Calculated properties

Task: estimate the PBEsol result for SnZnSe₂ (R3̄m, rhombohedral).
Answer: elastic stiffness constant C13 52.56 GPa, elastic stiffness constant C33 95.45 GPa and elastic stiffness constant C44 27.69 GPa

Q: What does SevenNet-l3i5 (machine-learned potential) give for Fe₅Mo₃ (Im3̄m, cubic)?
A: The heat of formation is 0.1 eV atom⁻¹.

Task: estimate the PBEsol result for Zn3SO2 (Cmc21).
Answer: heat of formation -1.2 eV atom⁻¹

Q: What does WC give for Cd3SeTe2 (Imm2) (+1.5% biaxial strain in the (010) plane)?
A: The direction-averaged hole mass mh (harmonic mean) is 0.141 m_e, the strain energy per atom is 3.093 meV/atom and the average of the two in-plane principal stresses (tension taken as positive) is 1.022 GPa.

Task: estimate the PET-OMAD-S (machine-learned potential) result for Al₃PAs₂ (P3m1, trigonal).
Answer: elastic stiffness constant C44 32.71 GPa

Q: What does PBE give for rhombohedral Bi (R3̄m, rhombohedral)?
A: The atomic volume is 37 Å³/atom.
As measured, it has a volume of 35.38 Å³/atom (diffraction).

Task: estimate the r2SCAN result for Y3In2N5 (R-3m).
Answer: atomic volume 14 Å³/atom

Q: What does LDA give for FeMn7C2 (P4/mmm) (remark: doubtful)?
A: The calculated energy band gap is 0.0 eV.

Task: estimate the PBEsol result for YScGa₂O₆ (P2₁/c, monoclinic).
Answer: a 5.306 Å, b 5.292 Å, length of lattice vector c 9.730 Å, crystallographic density Dx 5.273 g/cm3, mean nearest-neighbour distance 1.912 Å and lattice angle β of the conventional cell 121.6 °

Q: What does PBE give for SnGeSe₄ (I4̄, tetragonal) (+0.75% biaxial strain parallel to (001))?
A: The atomic volume is 32 Å³/atom.

Q: What does PBEsol give for Mg3Cu3As4 (P-43m)?
A: The lowest ω_opt(Γ) (< 0 if imaginary) is 37.24 cm⁻¹.

Q: What does PBE give for AuCuIn₂Sn₆ (C2, monoclinic)?
A: The atomic volume is 26 Å³/atom.

Task: estimate the PBE result for ScGaN₂ (P3m1, trigonal) (under biaxial strain of +3% in the (112̄0) plane, other dimensions fixed).
Answer: electron band mass 0.19 m_e

Q: What does PBE give for Ni₆Si₂Ge (P6̄, hexagonal)?
A: The N(E) within ~0.2 eV of EF is 0.339 states/eV per atom.

Q: What does PET-MAD-S 1.6 (machine-learned potential) give for KPb₂PCl₂ (P6̄m2, hexagonal) (at 8 gigapascals)?
A: The lowest ω_opt(Γ) (< 0 if imaginary) is 55.40 cm⁻¹.

Task: estimate the r2SCAN result for Mg₂GeSnO₆ (Cc, monoclinic) (under biaxial strain of +1.5% in the (100) plane, other dimensions fixed).
Answer: mean nearest-neighbour distance 1.876 Å, shortest Ge–neighbor distance in the first coordination shell 1.746 Å and longest Ge–X distance (X = first-shell neighbor) 1.807 Å

Task: estimate the PBE+D3(BJ) result for InGaAs₂ (Cm, monoclinic) (-1% biaxial strain parallel to (001)).
Answer: calculated energy band gap 0.0 eV
When Ga0.5In0.5As (alloy, F-43m) is measured, the band gap is 0.72 eV (polycrystal, 300 K, direct, n = 5e16 to 2.5e18 cm-3, photoconductivity).

Task: estimate the PBEsol result for YNbO₄ (P4̄m2, tetragonal).
Answer: atomic volume 11 Å³/atom
In the lab, YNbO4 (C2/c) shows a volume of 12.36 Å³/atom (diffraction).

Task: estimate the GW (G0W0 from PBE) result for GaAlNP (Cm, monoclinic).
Answer: calculated direct gap Eg,dir 0.950 eV

Q: What does LDA give for Ge₃C (P6̄m2, hexagonal) (remark: without LO-TO splitting)?
A: The top zone-centre optical mode is 849 cm⁻¹.

Q: What does PBE+D3(BJ) give for H₄MgZnO₄ (C2/m, monoclinic) (remark: without LO-TO splitting)?
A: The top zone-centre optical mode is 3729 cm⁻¹.

Q: What does revPBE give for HfTa₅C₆ (P3̄m1, trigonal) (remark: doubtful: it includes the strain energy of another functional's geometry)?
A: The heat of formation is -0.7 eV atom⁻¹.

Task: estimate the LDA result for BaSrCd₄Sb₄ (P2/m, monoclinic) (using the BaCaCd₄Sb₄ cell parameters).
Answer: N(E) within ~0.2 eV of EF 0.043 states/eV per atom

Task: estimate the PBE result for NbSiCSn (Cm) (remark: doubtful: it includes the strain energy of another functional's geometry).
Answer: heat of formation 0.5 eV atom⁻¹

Q: What does PBE give for HfSiC₂ (P3m1, trigonal) (remark: doubtful)?
A: The average high-frequency dielectric constant is 13.36 and the static refractive index n(0) averaged over directions is 3.655.

Task: estimate the PBE result for a 2D slab of NbWTe₃S (using the NbWSe₃S cell parameters).
Answer: N(E) within ~0.2 eV of EF 0.967 states/eV per atom

Task: estimate the PBE result for TaNbS₅ (Pm, monoclinic).
Answer: N(E) within ~0.2 eV of EF 0.577 states/eV per atom

Task: estimate the PBE result for Pt₂AgZn (P4/mmm, tetragonal).
Answer: heat of formation -0.3 eV atom⁻¹

Task: estimate the PBE result for MgZn₂O₃ (P3m1, trigonal).
Answer: calculated energy band gap 1.2 eV
In experiments on MgZn2O3 (alloy, P63mc), the band gap is 3.99 eV (film, optical transmission).

Task: estimate the revTPSS result for antifluorite Mg2Ge (Fm-3m).
Answer: heat of formation -0.3 eV atom⁻¹
In experiments on Mg2Ge (Fm-3m), the formation enthalpy is -115.2 kJ/mol (cubic, 298 K).

Q: What does r2SCAN give for Mn₃PtNi₂Sb₃ (P3m1, trigonal)?
A: The N(E) within ~0.2 eV of EF is 0.271 states/eV per atom, the DOS spin polarization near EF is 55.72 % and the highest spin magnetic moment among all atomic sites is 3.894 μ_B.

Task: estimate the PET-OMat-S (machine-learned potential) result for Ba₂PbAs₂ (Cmc2₁, orthorhombic).
Answer: heat of formation -0.8 eV atom⁻¹